First-principles data

Crystal  Space group  System  experimental value  Functional  Remark  Result
Cu2Pt2Co  R3m  under uniaxial strain of +3% in the [11-20] direction  -  PET-OMat-S (machine-learned potential)  -  energy difference ΔE with respect to the unstrained lattice 7.639 meV atom⁻¹; longitudinal stress in uniaxial tension (+) or compression (−) 5.712 GPa
AlInPAs  Pmm2  -0.75% equibiaxial strain in (001)  -  MACE-MPA-0 (machine-learned potential)  -  energy difference ΔE with respect to the unstrained lattice 0.709 meV atom⁻¹; mean in-plane stress (negative in compression) -0.617 GPa
AlBNP  P3m1  at 5 GPa  -  DFT (PBE)  -  polycrystalline shear modulus in the Voigt-Reuss-Hill approximation 118.4 GPa; Young's modulus (Voigt–Reuss–Hill average) 292.6 GPa; elastic stiffness constant C11 387.8 GPa; elastic stiffness constant C12 95.76 GPa; elastic stiffness constant C13 69.25 GPa
Co2MgNa3F9  P4/mmm  -  -  PBE+U  -  net spin moment 0.00 μB/atom
rock-salt SrSe  Fm-3m  +1% biaxial strain in the (001) plane  -  DFT (PBEsol)  -  orientationally averaged effective hole mass (harmonic average) 0.406 m0; energy difference ΔE with respect to the unstrained lattice 1.977 meV atom⁻¹; mean in-plane stress (negative in compression) 1.099 GPa
MnVN  I41md  under uniaxial strain of +4.5% in the [100] direction  -  DFT (PBE)  doubtful  cell volume per atom 10.4 Å3/atom
hcp Li  P63/mmc  -  -  WC  doubtful  mean carrier speed at the Fermi energy 7.911 10⁵ m/s
AlScB2N4  P3m1  -  -  DFT (PBEsol)  without LO-TO splitting  highest phonon wavenumber at q = 0 (without LO–TO splitting) 1145 cm^-1
ordered K0.5Rb0.5Au  Fm-3m  -1.6% equibiaxial strain in (001)  -  MACE-MPA-0 (machine-learned potential)  without LO-TO splitting  highest phonon wavenumber at q = 0 (without LO–TO splitting) 100 cm^-1
PdPt3Si4  Pm  -  -  LAK  -  electronic DOS in a window of about ±0.2 eV centered on the Fermi energy 0.238 states/eV per atom
AlB3N4  R3m  external pressure of 3 GPa  -  LAK  -  orientationally averaged effective hole mass (harmonic average) 0.876 m0
Ti3AlC  Pm-3m  -  -  SevenNet-l3i5 (machine-learned potential)  -  cell volume per atom 14.6 Å3/atom
CoLi6As2  P-62m  -  -  DFT (PBEsol)  -  cell volume per atom 14.3 Å3/atom
NbTaK2O6  Pm  under uniaxial strain of +4.5% in the [001] direction  -  HSE06@PBE  -  calculated smallest direct gap 4.455 eV
TaTlS3  Pnma  under uniaxial strain of +1.5% in the [100] direction  unstrained TaTlS3 (Pnma): volume 22.97 Å³/atom (diffraction)  DFT (PBEsol)  -  cell volume per atom 22.4 Å3/atom
NiPdPtCo  Pmmm  -  -  DFT (PBEsol)  -  cell volume per atom 12.8 Å3/atom
rock salt NaH  -  -1% equibiaxial strain in (001)  unstrained NaH (Fm-3m): highest zone-centre phonon 500.3 cm⁻¹ (powder, zone-centre TO phonon)  PET-OMat-S (machine-learned potential)  without LO-TO splitting  highest phonon wavenumber at q = 0 (without LO–TO splitting) 499 cm^-1
AgNCO  R3m  -  -  DFT-LDA  doubtful: it relaxed to a cell whose proportions differ from the given one's by over 8%  cell volume per atom 13.0 Å3/atom
ScGa2SbSe2Te4  -  freestanding sheet  -  DFT (PBEsol)  doubtful  WF 4.99 eV
ZrCl4  P2/c  -  -  PBE+D3(BJ)  doubtful  orientationally averaged effective hole mass (harmonic average) 1.854 m0
PtCo2O4  Imma  -  -  r2SCAN meta-GGA  not the ground state  cell volume per atom 11.1 Å3/atom
ZnMgGeSb2  P-6m2  -  -  r2SCAN meta-GGA  -  cell volume per atom 26.4 Å3/atom
ordered Sc0.75Al0.25N  R-3m  -  -  WC  -  calculated band gap 0.16 eV
La2Si2O7  P21/m  -  La2Si2O7 (monoclinic, P21/c): density 4.85 g/cm³  r2SCAN meta-GGA  -  calculated density 4.545 g/cm3; nearest-neighbor distance averaged over all atoms 1.758 angstrom; unit-cell edge length a 5.125 angstrom; b-axis lattice constant 8.666 angstrom; unit cell dimension c 7.614 angstrom; lattice angle β of the conventional cell 105.5 deg
Bi3Sb3SeS2Te6  -  freestanding sheet, isotropic in-plane strain of -1.6%  -  DFT-LDA  -  energy difference ΔE with respect to the unstrained lattice 4.162 meV atom⁻¹; average in-plane stress σ_2D (+ tensile, − compressive) -1.395 N/m
Hf3SiO8  Immm  -0.75% equibiaxial strain in (100)  -  HSE06@PBE  -  calculated smallest direct gap 4.620 eV
WNbC  R3m  -  -  DFT-LDA  doubtful: it includes the strain energy of another functional's geometry  E_f -0.27 eV per atom
BN  P63/mmc  +2% equibiaxial strain in (0001)  unstrained BN (hexagonal, graphite type, P63/mmc): a = 2.51, c = 6.69 Å (298 K); unstrained BN (layered, graphite-like, P63/mmc): density 2.25 g/cm³  rVV10  -  unit-cell edge length a 2.566 angstrom; calculated density 2.154 g/cm3; nearest-neighbor distance averaged over all atoms 1.482 angstrom; minimum first-shell distance around N 1.482 angstrom; longest N–X distance (X = first-shell neighbor) 1.482 angstrom; lattice strain perpendicular to the (0001) planes 0.311 %
ordered Zr0.5Ti0.5Si  P21/m  -4.5% equibiaxial strain in (100)  -  PET-OMat-S (machine-learned potential)  -  cell volume per atom 15.4 Å3/atom
TiVSi2  Pmm2  +1.2% biaxial strain in the (010) plane  -  r2SCAN meta-GGA  -  electronic DOS in a window of about ±0.4 eV centered on the Fermi energy 0.635 states/eV per atom; energy difference ΔE with respect to the unstrained lattice 1.767 meV atom⁻¹; mean in-plane stress (negative in compression) 1.958 GPa
ordered In0.25Ga0.75S  P3m1  -  -  vdW-DF-cx  -  effective mass of electrons 0.19 m0
Al2Ga3InP6  R3  under uniaxial strain of -0.5% in the [1-100] direction  -  DFT (PBEsol)  -  cell volume per atom 21.0 Å3/atom